Task: estimate the hybrid DFT (HSE06) result for the (010) surface of Hf6C5O in C2/m (9.8 Å film).
Answer: calculated E$_{g}$ 0.00 eV

Task: estimate the hybrid DFT (HSE06) result for orthorhombic lead orthosilicate in Pnma.
Answer: calculated E$_{g}$ 4.34 eV

Q: What does HISS give for the orthorhombic ScAsSe(001) surface in Pnma (film 18.1 angstroms in thickness)?
A: The calculated E$_{g}$ is 0.72 eV.

Experiment gives Ti2O3 (R-3c) a band gap of 0.2 eV (corundum, optical conductivity).
Q: What does hybrid DFT (HSE06) give for corundum-type titanium sesquioxide (remark: doubtful)?
A: The calculated E$_{g}$ is 1.14 eV.

Q: What does hybrid DFT (HSE06) give for the (10-10) surface of CaIn2Bi2 in P63/mmc (8.0 Å film)?
A: The calculated E$_{g}$ is 0.00 eV.

Q: What does DFT (r2SCAN) give for monoclinic Ta$_{2}$NbMo$_{8}$ in C2/m?
A: The calculated E$_{g}$ is 0.00 eV.

Task: estimate the DFT (PBEsol) result for orthorhombic NbW in Amm2.
Answer: calculated E$_{g}$ 0.00 eV

Task: estimate the hybrid DFT (HSE06) result for the (101) surface of Ti4GeSi in P4/mcc (9.6 Å film).
Answer: calculated E$_{g}$ 0.00 eV